{"compound": "BaPdH₂", "space_group": "R3̄m", "method": "M06-2X", "theoretical Eg^dir [eV]": 3.441}
{"compound": "calcium molybdenum oxide", "space_group": "Cmcm", "measured": "CaMoO4 (tetragonal scheelite, I41/a): band gap 4.5 eV (single crystal, optical absorption)", "method": "GW (G0W0@PBEsol)", "theoretical Eg^dir [eV]": 6.143}
{"compound": "RbCdYF₆", "space_group": "P312", "method": "DFT (PBEsol)", "theoretical Eg^dir [eV]": 5.147}
{"compound": "digallium pentatelluride", "space_group": "I4/m", "system": "+1.2% [001] uniaxial strain", "measured": "Ga2Te5 (I4/m): smallest direct gap 1.36 eV (film, optical absorption corrected for scattering)", "method": "DD-r²SCANH+SOC", "theoretical Eg^dir [eV]": 1.620}
{"compound": "Sc₃AlN₄", "space_group": "I4/mmm", "system": "(001) plane strained biaxially by +1%, remaining dimensions unchanged", "method": "GLLB-SC", "theoretical Eg^dir [eV]": 1.837}
{"compound": "Na₂CuRhCl₆", "space_group": "R3", "method": "mBEEF", "theoretical Eg^dir [eV]": 1.621}
{"compound": "CdHgZn₃S₅", "space_group": "Imm2", "method": "AM05", "theoretical Eg^dir [eV]": 1.091}
{"compound": "Ga3Al2As4Sb", "space_group": "R3m", "method": "r²SCAN+D3(BJ)", "theoretical Eg^dir [eV]": 0.298}
{"compound": "CaInAsO", "space_group": "P6₃mc", "method": "DFT (PBEsol)", "theoretical Eg^dir [eV]": 0.756}
{"compound": "Sr₂Mn₂OTe₂F₂", "space_group": "I4/mmm", "method": "DFT-LDA", "remark": "doubtful: the gap is so narrow that the bands may be crossed or inverted", "theoretical Eg^dir [eV]": 0.185}
{"compound": "magnesium metastannate", "space_group": "R32", "method": "evGW@r²SCAN", "theoretical Eg^dir [eV]": 5.233}
{"compound": "HRhS₂", "space_group": "Pmn2₁", "method": "mTASK", "theoretical Eg^dir [eV]": 0.936}
{"compound": "trilithium niobate", "space_group": "I4/mmm", "system": "pressure: 6 GPa", "method": "hybrid DFT (HSE06)", "theoretical Eg^dir [eV]": 2.722}
{"compound": "Pb2Hg2Se3Te", "space_group": "P3m1", "method": "hybrid DFT (HSE06)", "theoretical Eg^dir [eV]": 0.959, "orientationally averaged effective hole mass (harmonic average) [mₑ]": 0.555}
{"compound": "CClN", "space_group": "Pmmn", "system": "pressure: 6 GPa", "method": "DFT-LDA", "theoretical Eg^dir [eV]": 5.040}
{"compound": "Ag₂ZnHfTe₄", "space_group": "I4̄2m", "method": "SCAN0", "theoretical Eg^dir [eV]": 2.496}
{"compound": "NaAsS₂", "space_group": "C2/c", "measured": "NaAsS2 (P21/c): band gap 2.23 eV", "method": "TASK", "theoretical Eg^dir [eV]": 2.023}
{"compound": "Ra₂YPO₆", "space_group": "Fm3̄m", "method": "DSH", "theoretical Eg^dir [eV]": 7.504}
{"compound": "BaSrSeSO8", "space_group": "P3m1", "system": "+0.5% biaxial strain in the (10-10) plane", "method": "r²SCAN+SOC", "theoretical Eg^dir [eV]": 4.930}
{"compound": "MgHg₂Se₃", "space_group": "P6₃mc", "system": "at the lattice parameters of MgCd₂Se₃", "method": "hybrid DFT (HSE06)", "theoretical Eg^dir [eV]": 0.708}
{"compound": "SrCaPb₂TeS₃", "space_group": "Pm", "system": "at the lattice parameters of SrCaSn₂TeS₃", "method": "hybrid DFT (HSE06)", "theoretical Eg^dir [eV]": 2.267}
{"compound": "silicon(IV) oxide", "space_group": "I4₁/amd", "measured": "SiO2 (P42/mnm): optical gap 8.75 eV (single crystal, 290 K, optical absorption threshold)", "method": "DD-PBE0", "theoretical Eg^dir [eV]": 10.60}
{"compound": "Tl₂YbCl₄", "space_group": "I4/mmm", "system": "at the lattice parameters of Cs₂YbCl₄", "method": "DFT (r2SCAN)", "remark": "doubtful: the gap is so narrow that the bands may be crossed or inverted", "theoretical Eg^dir [eV]": 0.145}
{"compound": "Cd₄SSe₃", "space_group": "P4̄3m", "method": "hybrid DFT (HSE06)", "theoretical Eg^dir [eV]": 1.621}